Computed values

Q: What does r2SCAN+rVV10 give for rhombohedral La$_2$Th$_2$Pu (#166)?
A: The volume is 32.4 Å³ per atom.

Q: What does r²SCAN give for Ti2NbCr3Si3 (Amm2)?
A: The volume is 14.4 Å³ per atom.

Task: estimate the r²SCAN result for In8C (P-3m1).
Answer: volume 27.1 Å³ per atom

Task: estimate the r²SCAN result for tetragonal Th$_2$TaIr$_5$O$_2$ (#139).
Answer: volume 17.2 Å³ per atom

Q: What does r²SCAN give for rhombohedral In$_3$Ge$_2$ (#166)?
A: The volume is 27.2 Å³ per atom.

Q: What does HSE06 give for ZnGaAlAs2Se (P3m1)?
A: The volume is 23.0 Å³ per atom.

Task: estimate the r²SCAN result for Rb2Se2O7 (P1).
Answer: volume 19.0 Å³ per atom

Q: What does HSE06 give for orthorhombic PdTiO$_4$ (#65)?
A: The volume is 10.3 Å³ per atom.

Q: What does r²SCAN give for orthorhombic BaSrIn$_2$Se$_5$ (#61)?
A: The volume is 30.2 Å³ per atom.

Task: estimate the r²SCAN result for ZrGaSi2 (Pmma).
Answer: volume 17.7 Å³ per atom

Task: estimate the r²SCAN result for CeNi2 (Fd-3m).
Answer: volume 15.1 Å³ per atom
Experimentally, it has a volume of 15.71 Å³/atom (diffraction).

Q: What does r²SCAN give for WB4 (Immm)?
A: The volume is 8.5 Å³ per atom.
When WB4 (P63/mmc) is measured, the volume is 7.42 Å³/atom (diffraction).

Q: What does r2SCAN+rVV10 give for monoclinic Ta$_3$Sb$_4$ (#12)?
A: The volume is 21.6 Å³ per atom.

Q: What does r2SCAN+rVV10 give for orthorhombic PdGaF$_7$ (#20)?
A: The volume is 11.4 Å³ per atom.

Q: What does r²SCAN give for rhombohedral Hf$_2$Mn$_3$Co (#166)?
A: The volume is 15.3 Å³ per atom.

Task: estimate the r²SCAN result for LiBeP (P63/mmc).
Answer: volume 14.1 Å³ per atom
Experiment gives LiBeP (P4/nmm) a volume of 13.15 Å³/atom (diffraction).